Computed values

| Formula | Symmetry | Case | Theory | Remark | Result | observed |
|---|---|---|---|---|---|---|
| Hg2SSe3Zn2 | P3m1 | +0.8% biaxial strain in the (0001) plane | r²SCAN+rVV10 | - | calculated Eg (direct) 0.246 eV | - |
| C3Si | Pmma | - | HSE06 | - | calculated Eg (direct) 1.836 eV | - |
| AlCdGaSSe2Te | P1 | on the lattice of MgGaAlSe2TeS | evGW@r²SCAN | - | calculated Eg (direct) 2.870 eV | - |
| 2H-WS2 | P63/mmc | +1.2% shear strain between [11-20] and [1-100] | r²SCAN+rVV10 | - | calculated Eg (direct) 1.994 eV | unstrained WS2 (P63/mmc): smallest direct gap 1.98 eV (300 K, A exciton transition energy, exciton binding not added) |
| LaN2OTa | Fmmm | +1.5% biaxial strain in the (001) plane, other dimensions held | HSE06 | - | calculated Eg (direct) 1.565 eV; hole eff. mass (directional harmonic avg.) 1.888 m_0; E_strain 8.637 meV atom⁻¹; half-trace of the in-plane stress tensor (compression negative) 7.194 GPa | unstrained LaN2OTa (alloy, Imma): band gap 2.0 eV (optical measurement) |
| strontium palladium telluride (SrPdTe) | I41md | - | HSE06 | - | calculated Eg (direct) 0.980 eV | - |
| Al3InP3Sb | Pmm2 | - | HSE06@PBE | - | calculated Eg (direct) 1.570 eV | - |
| Bi2Si2O7 | Fd-3m | - | r²SCANh | - | calculated Eg (direct) 4.559 eV | - |
| Cd2SeTe5Zn4 | P3m1 | - | HSE12s | - | calculated Eg (direct) 1.285 eV | - |
| barium lanthanum bismuth oxide (Ba2LaBiO6) | C2/m | - | evGW0@r²SCAN | - | calculated Eg (direct) 4.156 eV | band gap 1.6 eV (optical absorption) |
| Yb4Sb2O | I4/mmm | on the lattice of Yb4As2O | PBE0 | 4f levels left out | calculated Eg (direct) 1.818 eV; median ħω of optical transitions 5.110 eV | - |
| ordered P2Te0.25Se2.75 | P1 | - | HSE06+D3(BJ) | - | calculated Eg (direct) 2.410 eV | - |
| C9H8BrNO2 | P-1 | at 8 GPa | PBEsol | - | calculated Eg (direct) 1.374 eV | - |
| ordered Hg0.6Zn0.4S | R3m | +1% biaxial strain in the (11-20) plane | HSE06 | - | calculated Eg (direct) 0.944 eV; E_strain 1.476 meV atom⁻¹; half-trace of the in-plane stress tensor (compression negative) 1.055 GPa | - |
| strontium scandium oxide (Sr2Sc2O5) | P4/mmm | -3% uniaxial strain along [100], other dimensions held | DD-RSH-CAM | - | calculated Eg (direct) 4.885 eV | - |
| Cs2H6Si | Fm-3m | -1% uniaxial strain along [001] | LDA | - | calculated Eg (direct) 2.702 eV | - |
| ordered Sc0.6Ga0.4N | I-4m2 | -3.6% biaxial strain in the (001) plane | DD-r²SCANH | - | calculated Eg (direct) 3.122 eV | - |
| ZnO2 | Pa-3 | +1% uniaxial strain along [110] | DD-PBE0 | - | calculated Eg (direct) 5.071 eV; median ħω of optical transitions 12.56 eV | - |
| ordered In0.75Ga0.25N | R-3m | at 5 GPa | SCAN0 | - | calculated Eg (direct) 2.680 eV | - |
| GeLi2Se3 | Cc | - | HSE06 | - | calculated Eg (direct) 2.667 eV | - |
| chalcopyrite cadmium silicon arsenide | - | -2.25% biaxial strain in the (100) plane, other dimensions held | HSE06 | - | calculated Eg (direct) 1.670 eV; hole eff. mass (directional harmonic avg.) 0.197 m_0; E_strain 13.00 meV atom⁻¹; half-trace of the in-plane stress tensor (compression negative) -3.838 GPa | unstrained CdSiAs2 (chalcopyrite, I-42d): band gap 1.55 eV |
| As4Pb2SiSn | I-4 | - | sX-LDA | - | calculated Eg (direct) 0.503 eV | - |
| francium cesium gold selenide (FrCsAu6Se4) | C2/m | +2.4% biaxial strain in the (010) plane, other dimensions held | HSE06 | - | calculated Eg (direct) 3.101 eV; E_strain 1.890 meV atom⁻¹; half-trace of the in-plane stress tensor (compression negative) 0.328 GPa | - |
| indium oxide | C2/m | +1.5% biaxial strain in the (001) plane | GW (G0W0 from r²SCAN) | - | calculated Eg (direct) 1.734 eV | unstrained In2O3 (Ia-3): band gap 2.6 eV |